LuBi$_3$O$_6$ (No. 148), S-on-O substitution (4-fold site), 1 out of 24; r2SCAN; calculated widest band gap in the vicinity of the Fermi level 2.463 eV; calculated energy separation between the highest filled and lowest empty states 2.463 eV
ordered Hf$_{0.5}$Ti$_{0.5}$GeO$_4$ (No. 3); HSE12+SOC; calculated widest band gap in the vicinity of the Fermi level 4.945 eV; calculated energy separation between the highest filled and lowest empty states 4.945 eV
2H-ScCuO$_2$; WC; calculated widest band gap in the vicinity of the Fermi level 2.440 eV; calculated energy separation between the highest filled and lowest empty states 2.440 eV [observed: ScCuO2 (phase not stated): optical gap = 3.3 eV]
Cs5AuAs2 (R-3m), Ni substituting for Au, 1 in 4; HSE12 (remark: doubtful); calculated widest band gap in the vicinity of the Fermi level 1.603 eV; calculated energy separation between the highest filled and lowest empty states 1.603 eV
Lu2AlNbO7 (Cm); RS-DDH; calculated widest band gap in the vicinity of the Fermi level 6.954 eV; calculated energy separation between the highest filled and lowest empty states 6.954 eV
NaPS$_3$ (No. 11); r2SCAN+D3(BJ); calculated widest band gap in the vicinity of the Fermi level 2.340 eV; calculated energy separation between the highest filled and lowest empty states 2.340 eV
CoSeBr (P-1), S substituting for Se, 1 in 12; rVV10; calculated widest band gap in the vicinity of the Fermi level 0.429 eV; calculated energy separation between the highest filled and lowest empty states 0.429 eV
Mg3Cd3S2Te4 (P1), Cl substituting for S (next to 2 Cd and 2 Mg), 1 in 6; r2SCAN+rVV10; calculated widest band gap in the vicinity of the Fermi level 1.374 eV; calculated energy separation between the highest filled and lowest empty states 0.000 eV
B$_2$PAs (No. 8), biaxially strained by +1.2% in the (10$\bar{1}$0) plane ({211} in cubic notation); PBEsol; calculated widest band gap in the vicinity of the Fermi level 0.809 eV; calculated energy separation between the highest filled and lowest empty states 0.809 eV
ordered GaSe$_{0.625}$S$_{0.375}$ (No. 156), Si-on-Ga substitution (site 3 of 8), 12.5% Si doping; HSE06 (remark: doubtful); calculated widest band gap in the vicinity of the Fermi level 0.715 eV; net spin magnetisation per cell 0.500 μ_B; max. atomic spin moment m$_s$ 0.098 μ_B
Y2ZnGeN4 (Pm), C substituting for N (next to 2 Ge), 1 in 16; vdW-DF2; calculated widest band gap in the vicinity of the Fermi level 0.800 eV; calculated energy separation between the highest filled and lowest empty states 0.800 eV
MgCd2SSe2 (Cm); HSE06; calculated widest band gap in the vicinity of the Fermi level 2.189 eV; calculated energy separation between the highest filled and lowest empty states 2.189 eV
ordered Rb$_{0.5}$K$_{1.5}$CdSn (No. 6); HSE06; calculated widest band gap in the vicinity of the Fermi level 0.337 eV; calculated energy separation between the highest filled and lowest empty states 0.337 eV
Mg$_3$WO$_6$ (No. 148), S-on-O substitution (site 1 of 2), 4.17% S doping; TPSS; calculated widest band gap in the vicinity of the Fermi level 2.618 eV; calculated energy separation between the highest filled and lowest empty states 2.618 eV
CdAs$_2$ (No. 98); HSE06; calculated widest band gap in the vicinity of the Fermi level 0.988 eV; calculated energy separation between the highest filled and lowest empty states 0.988 eV [observed: band gap = 1.0 eV (tetragonal)]
MnAlSi (No. 62), Ga-on-Al substitution, 1 out of 8; HSE06; calculated widest band gap in the vicinity of the Fermi level 1.960 eV; calculated energy separation between the highest filled and lowest empty states 1.960 eV
ordered Al$_2$Ge$_{0.5}$Si$_{0.5}$O$_5$ (No. 38); Hartree-Fock; calculated widest band gap in the vicinity of the Fermi level 15.83 eV; calculated energy separation between the highest filled and lowest empty states 15.83 eV
CrI$_3$ (No. 162); HSE06+D3(BJ); calculated widest band gap in the vicinity of the Fermi level 1.771 eV; calculated energy separation between the highest filled and lowest empty states 1.771 eV; max. atomic spin moment m$_s$ 3.268 μ_B [observed: CrI3 (R-3): ordered moment = 3 μB (for Cr, 4 K, neutron powder diffraction); CrI3 (phase not stated): optical gap = 1.3 eV (single crystal, 1.5 K, absorption edge, in saturating magnetic field, optical absorption)]
In3Ga2Sb5 (F222); B3LYP; calculated widest band gap in the vicinity of the Fermi level 0.347 eV; calculated energy separation between the highest filled and lowest empty states 0.347 eV
Tl2InBiBr6 (R3), Cl substituting for Br (site 2 of 2), 1 in 18; HISS; calculated widest band gap in the vicinity of the Fermi level 2.328 eV; calculated energy separation between the highest filled and lowest empty states 2.328 eV
SrMoF$_6$ (No. 149), neutral F self-interstitial, 24-atom simulation cell; PBE0; calculated widest band gap in the vicinity of the Fermi level 2.192 eV; calculated energy separation between the highest filled and lowest empty states 1.250 eV; net spin magnetisation per cell 5 μ_B; max. atomic spin moment m$_s$ 1.263 μ_B
Li2ZnSnSe4 (Pc); r2SCAN+rVV10; calculated widest band gap in the vicinity of the Fermi level 2.071 eV; calculated energy separation between the highest filled and lowest empty states 2.071 eV [observed: band gap = 1.87 eV (monoclinic)]
Al$_2$GeSiO$_7$ (No. 9), neutral O vacancy defect (site 3 of 7), 44-atom simulation cell; r2SCAN+rVV10; calculated widest band gap in the vicinity of the Fermi level 3.842 eV; calculated energy separation between the highest filled and lowest empty states 3.842 eV
Cd2InSbO6 (R3), neutral O interstitial, 30-atom cell; M11; calculated widest band gap in the vicinity of the Fermi level 8.416 eV; calculated energy separation between the highest filled and lowest empty states 8.416 eV
HfTi$_2$GeO$_8$ (No. 25), F-on-O substitution (site 6 of 8), 1 out of 32; MS-B86bl; calculated widest band gap in the vicinity of the Fermi level 2.660 eV; calculated energy separation between the highest filled and lowest empty states 0.000 eV
Cd2HgZn5S8 (Cm), P substituting for S (site 8 of 8), 12.5% P; r2SCAN; calculated widest band gap in the vicinity of the Fermi level 1.048 eV; calculated energy separation between the highest filled and lowest empty states 0.000 eV
wurtzite InP (No. 186), Au-on-In substitution, 1 out of 18; AM05; calculated widest band gap in the vicinity of the Fermi level 0.379 eV; calculated energy separation between the highest filled and lowest empty states 0.000 eV [observed: InP (P63mc): band gap = 1.42 eV (nanostructure, 300 K, photoluminescence)]
Ga$_7$CuTe$_9$ (No. 1), pair arrangement: intermediate; BEEF-vdW; calculated widest band gap in the vicinity of the Fermi level 0.584 eV; calculated energy separation between the highest filled and lowest empty states 0.584 eV
SnBi4S7 (P-3m1); optB86b-vdW; calculated widest band gap in the vicinity of the Fermi level 0.593 eV; calculated energy separation between the highest filled and lowest empty states 0.593 eV
ordered Sc$_{0.4}$Ga$_{0.2}$Al$_{0.4}$N (No. 44); RS-DDH; calculated widest band gap in the vicinity of the Fermi level 3.838 eV; calculated energy separation between the highest filled and lowest empty states 3.838 eV
M-type YTaO$_4$, Ba-on-Y substitution, 1 out of 4; SOGGA11-X (remark: doubtful); calculated widest band gap in the vicinity of the Fermi level 3.760 eV [observed: undoped YTaO4 (C2/c): band gap = 5.0 eV (transmittance)]
Cs$_5$H$_4$Br (No. 12), neutral Cs vacancy defect (next to 6 H), 30-atom simulation cell; LAK; calculated widest band gap in the vicinity of the Fermi level 3.010 eV; calculated energy separation between the highest filled and lowest empty states 0.000 eV